Calculated properties

Sc2Ti2O7 (space group C2/m), +1.5% biaxial strain in the (010) plane by PBE0 → calculated E_g^dir 6.254 eV
orthorhombic SnSe (space group Pnma) by PBE (remark: doubtful) → calculated E_g^dir 0.898 eV; vs lab value: smallest direct gap = 1.05 eV (orthorhombic layered Pmcn, 300 K, polarised white-light reflection/transmission)
Mg2AsCl (space group P3m1) by PBE → calculated E_g^dir 1.276 eV
HgZn₄Se₄Te (space group Imm2) by HSE06 → calculated E_g^dir 1.308 eV
Ca₃AsBr₃ (space group Pm3̄m) by PBE0@PBE → calculated E_g^dir 3.307 eV
InGa2P3 (space group Imm2) by GW (G0W0@PBE) → calculated E_g^dir 2.070 eV
GeBi₂Te₄ (space group R3m) by HSEsol (remark: doubtful: the step to a band edge, which was taken from another method's bands, may not hold here) → calculated E_g^dir 0.454 eV; vs lab value: GeBi2Te4 (R-3m): band gap = 0.23 eV
AlPS₄ (space group P4̄2c) by HSE06 → calculated E_g^dir 3.938 eV
Ti₂GeO₆ (space group C222) by GW (G0W0@PBE) → calculated E_g^dir 6.304 eV
InAlO₃ (space group Cm) by HSE06@PBE → calculated E_g^dir 3.733 eV
GaAlAs₂ (space group Cm), biaxial ε_∥ = +1.6%, (100) plane by PBEsol → calculated E_g^dir 0.752 eV
SnGeTe₂, 2D form, in-plane ε_xx = ε_yy = +2% by HSE06 → calculated E_g^dir 1.196 eV